First-principles data

PtTi3Zn2 (space group P-3m1) was studied in HSE06, where its energy of formation equals -0.38 eV/atom.
FeGaMnNi (space group F-43m) was studied in LDA, where its density of states within about 0.2 eV of the Fermi level equals 0.743 states/eV per atom, its mean Fermi velocity equals 1.452 10⁵ m/s, its spin polarisation near the Fermi level equals 76.81 % and its largest spin moment on one atom equals 2.666 μB.
AgHf2Ni (space group Fm-3m) was studied in PET-OMat-S (machine-learned potential), where its energy of formation equals -0.10 eV/atom.
As measured, PtMn (P4/mmm) has a volume of 14.66 Å³/atom (diffraction). PtMn (space group R-3m) was studied in LDA (remark: not the ground state; doubtful), where its volume equals 12.7 Å³/atom.
In the lab, SrO2 (I4/mmm) at ambient pressure shows a volume of 13.76 Å³/atom (diffraction). Within HSE06, strontium peroxide (SrO2) (space group Immm) (at 7.5 GPa) is found to have a volume of 14.2 Å³/atom.
Co3Ga4Mn (space group P4/mmm) was studied in HSE06 (remark: doubtful), where its energy of formation equals -0.15 eV/atom.
Within r2SCAN, BeHg3S3Te (space group R3m) (-2.4% uniaxial strain along [1-100]) (remark: without LO-TO splitting) is found to have a top optical phonon of 520 cm-1.
Within MACE-MPA-0 (machine-learned potential), HgI4SnTl2 (space group C2/m) is found to have a shear modulus (Hill average) of 5.03 GPa, a Young's modulus (Hill average) of 12.82 GPa, a Poisson's ratio (Hill average) of 0.274, a longitudinal speed of sound in a polycrystal of 1.642 km/s, a transverse speed of sound in a polycrystal of 0.916 km/s and an elastic Debye temperature of 86.81 K.
Within SevenNet-l3i5 (machine-learned potential), KAg2PO4 (space group I-42m) is found to have a volume of 15.1 Å³/atom.
Br6I3LiNa2 (space group C2/m) was studied in PBEsol, where its energy of formation equals -0.97 eV/atom.
Within PET-MAD-S 1.6 (machine-learned potential), ordered Mg0.8Zn0.2O (space group R-3m) (at 6 GPa) is found to have a volume of 9.1 Å³/atom.
CaClI (space group C2/m) (at 0.5 GPa) was studied in HSE06+D3 (remark: without LO-TO splitting), where its top optical phonon equals 243 cm-1.
BrI2La (space group Cmcm) (+3% biaxial strain in the (010) plane) was studied in HSE06+D3, where its lowest optical phonon at the zone centre (negative if imaginary) equals 42.59 cm⁻¹.
AlAs4B2Ga (space group Amm2) was studied in PBEsol, where its volume equals 17.9 Å³/atom.
YZn2Zr (space group P4/mmm) was studied in N12, where its volume equals 20.0 Å³/atom.
Ba3NPt (space group Pm-3m) was studied in LAK, where its volume equals 32.7 Å³/atom.
GePbSi2Sn4 (space group Cm) was studied in BEEF-vdW, where its density of states within about 0.2 eV of the Fermi level equals 0.137 states/eV per atom.
CoCuSn2 (space group P-3m1) was studied in PBEsol, where its volume equals 17.3 Å³/atom.
AsBeLi (space group P6_3mc) was studied in TASK, where its mean electron mass equals 0.38 m_e.
Within PBEsol, O4PbZr (space group I4_1md) is found to have a hole mass (harmonic mean over directions) of 1.860 m_e, a shear modulus (Hill average) of 66.73 GPa, a Young's modulus (Hill average) of 177.1 GPa, an elastic constant C11 of 334.1 GPa and an elastic constant C12 of 9.10 GPa.
Within r2SCAN, AlPS2Se2 (space group P1) is found to have a volume of 24.9 Å³/atom.
CoSiTi (space group P-62m) (-1.2% uniaxial strain along [11-20]) was studied in PBEsol, where its calculated band gap equals 0.00 eV.
BeKP (space group P6_3/mmc) was studied in PET-OMAD-S (machine-learned potential), where its shear modulus (Hill average) equals 37.15 GPa, its Young's modulus (Hill average) equals 88.28 GPa, its elastic constant C11 equals 138.4 GPa, its elastic constant C12 equals 26.93 GPa, its elastic constant C13 equals 10.10 GPa and its elastic constant C33 equals 76.13 GPa.
Within SCAN, ordered In0.75Ga0.25Bi (space group I-42m) is found to have a density of states within about 0.2 eV of the Fermi level of 0.103 states/eV per atom.
In experiments on unstrained LaAlO3 (rhombohedral perovskite, R-3c), the static permittivity is 23.4 (ceramic, 298 K, microwave frequency). Within PBEsol, rhombohedral LaAlO3 (space group R-3c) (-1.5% biaxial strain in the (0001) plane) is found to have a static permittivity of 26.3.
Within LDA, As2CrHf (space group P-3m1) is found to have a volume of 17.1 Å³/atom.
Within LC-ωPBE, CuAgCdGeS3Se (space group P1) is found to have a bulk modulus of 73 GPa.
CsRbGe2F6 (space group Pm) was studied in PBEsol, where its volume equals 21.0 Å³/atom.
KNaCs2Se2 (space group P4mm) was studied in PBEsol, where its volume equals 38.5 Å³/atom.
Within vdW-DF2, MoRuV2 (space group Fm-3m) is found to have an energy of formation of -0.26 eV/atom.
Se2V3 (space group I4/mmm) was studied in LDA, where its volume equals 15.7 Å³/atom.
Within PET-MAD-S 1.6 (machine-learned potential), RuCuZn (space group P4/nmm) is found to have a bulk modulus of 154 GPa.